Calculated properties

| Formula | Symmetry | Method | Volume per atom [Å^3/atom] | experimental value |
|---|---|---|---|---|
| KLiUSe3 | Cmcm | r2SCAN+rVV10 | 26.8 | - |
| YBiMoO6 | P-31c | r²SCAN | 14.0 | - |
| C14H14O2Se | P-1 | r2SCAN+rVV10 | 9.9 | - |
| Li7N2H | R-3m, No. 166 | r²SCAN | 10.6 | - |
| Lu7Te | Cmcm | r²SCAN | 28.1 | volume = 28.38 Å³/atom (diffraction) |
| CuFe8Zr3 | R3m, No. 160 | r²SCAN | 14.2 | - |
| Rh2Se3 | R-3c, No. 167 | r²SCAN | 19.0 | - |
| CaPtP2 | P2/m | r²SCAN | 20.0 | - |
| Ga4GeSe7 | Pc | r2SCAN+rVV10 | 26.1 | - |
| AgPt4Sr2Si3 | P-4m2, No. 115 | r²SCAN | 19.1 | - |
| Co5Sm2B2 | Cmcm, No. 63 | r²SCAN | 12.6 | - |
| Rh2Nb2Ti3 | I4/mmm, No. 139 | r²SCAN | 15.9 | - |
| NaCa2InF8 | Pmmm | r²SCAN | 13.0 | - |
| ScCuOSe | P222_1, No. 17 | r²SCAN | 18.8 | - |
| Zn2Ir2La | P4/mmm, No. 123 | r²SCAN | 18.9 | - |
| Mn2Rb3Br5Cl2 | I4/mmm, No. 139 | r2SCAN+U+rVV10 | 31.4 | - |
| MnTl2Cl5 | Cm, No. 8 | r2SCAN+U+rVV10 | 28.4 | - |
| TlRbCs2Cl4 | P2/m, No. 10 | r2SCAN+rVV10 | 37.2 | - |
| RbZrP2Se7 | C2 | r2SCAN+rVV10 | 28.8 | - |
| Cs4CdGe2O7 | P-1 | r²SCAN | 22.9 | - |
| GdBi3V4O16 | C222 | r²SCAN | 14.2 | - |
| Mo2AgYO8 | C2/m, No. 12 | r²SCAN | 12.6 | - |
| Y2WO6 | P42/mnm | r²SCAN | 13.5 | Y2WO6 (P212121): volume = 13.01 Å³/atom (diffraction) |
| PaCeSe4 | P4/mmm, No. 123 | r2SCAN+rVV10 | 26.9 | - |